Compound; Space group; System; Functional; Remark; Volume [A^3/atom]; experiment
hexagonal FeSe; P6₃/mmc, no. 194; -; MACE-MPA-0 (machine-learned potential); -; 16; volume = 17.02 Å³/atom (diffraction)
rhombohedral MgGeN₂; R-3m, no. 166; (10-10) biaxial strain, ε = -1.5%; N12; -; 9; -
tetragonal In₂Zn₃PdZr₂; P-4m2, no. 115; -; DFT (PBEsol); -; 18; -
cubic TaCrSrBaO₆; F-43m, no. 216; -; DFT (PBEsol); not the ground state; 12; -
monoclinic RuTi₂Si₂; C2/m, no. 12; -; optB88-vdW; -; 15; -
monoclinic SnLiCsBr₄Cl₂; C2, no. 5; -; SG4; -; 36; -
tetragonal RhIr₂V; P4/mmm, no. 123; (110) biaxial strain, ε = -1%; optB88-vdW; -; 14; -
cubic HgCa₂Ge; Fm-3m, no. 225; -; DFT-LDA; -; 23; -
monoclinic LaFCl₂; C2/c, no. 15; -; SevenNet-0 (machine-learned potential); -; 24; -
monoclinic Al₂Cu₃Ag₂; C2/m, no. 12; under uniaxial strain of -3% in the [001] direction; r2SCAN+SOC; -; 14; -
tetragonal In₂ZnLaMg; I-4m2, no. 119; -; r2SCAN meta-GGA; -; 25; -
tetragonal Cd₄SSe₂Te; P-4m2, no. 115; at 2 gigapascals; PBEsol+D3(BJ)-ATM; -; 27; -